| Crystal | Symmetry | System | Functional | Remark | Result | experimental value |
|---|---|---|---|---|---|---|
| Ca₂BeSi₂O₇ | P4̄2₁m, No. 113 | - | revTPSS | - | volume 12 Å3/atom | volume 11.50 Å³/atom (diffraction) |
| Sr₄BiNTe | I4mm, No. 107 | - | AMSET without the carriers' screening of phonons (r2SCAN's bands fitted to HSE06's, with spin-orbit coupling) | - | μh (AMSET, 600 K) 17 cm² V⁻¹ s⁻¹; (S²σ)_max for hole doping (AMSET, T = 600 K) 4.4 μW/(cm K²); Seebeck coefficient calculated with AMSET at 600 K and a hole concentration of 10¹⁹ cm⁻³ 288 μV K⁻¹; maximum p-type thermoelectric figure of merit at 600 K (assumed κL) 0.17; μh (AMSET, 600 K, second-best axis) 22 cm² V⁻¹ s⁻¹; inverse hole lifetime due to polar phonons in the impurity-free crystal at 600 K 207.6 per ps | - |
| LiTl(CN)₄ | P4̄3m, No. 215 | - | G0W0@r2SCAN | - | onset energy of fast electron-initiated impact ionization (G0W0) 11.51 eV; calculated G0W0 band gap used for the impact ionization rates 9.98 eV; G0W0 onset energy for rapid impact ionization by hot holes 15.4 eV; one-shot GW lifetime of electrons 15 eV above the bottom of the conduction band 2.42 fs | - |
| Bi4O5Cl2 | P21/c | - | r2SCAN+rVV10 | - | B0 33 GPa | - |
| (1 0 3)-oriented ordered BeTe₀.₅Se₀.₅ surface | I4̄2d, No. 122 | - | r2SCAN+rVV10 | - | surface energy per unit area 0.8 J m⁻² | - |
| Ni3Sb | Pmmn | - | revTPSS | - | total magnetic moment per atom 0.0 μ_B/atom | - |
| ZnIn₂SnSb₄ | I4̄2m, No. 121 | temperature: 300, grain: 20 | Boltzmann equation in PET-MAD, on a structure that the potential relaxed and DFT didn't | without scattering by electrons | mean lattice thermal conductivity κL at 300 K (BTE, machine learning potential) 11.68 W/m-K; κL along the highest-κL direction (BTE, MLIP, 300 K) 11.77 W/m-K; Boltzmann-transport lattice thermal conductivity κl along the poorest-conducting direction at 300 K from a machine-learned force field 11.49 W/m-K; MLIP-based Boltzmann-transport lattice thermal conductivity anisotropy (highest/lowest direction) at 300 K 1.02; κL,avg (300 K, isotopically pure, BTE, MLIP) 11.81 W/m-K; lattice thermal conductivity κa at 300 K (Boltzmann transport, ML potential) 11.77 W/m-K | - |
| Ca2RhCu3 | R-3m | - | DFT-r2SCAN | - | width of the energy window where the principal components of Re ε differ in sign 0.00 eV; C*ab 3; CIE 1976 lightness (L*) 83; a* 0.00; b* 3; lowest principal plasma energy 4.06 eV | - |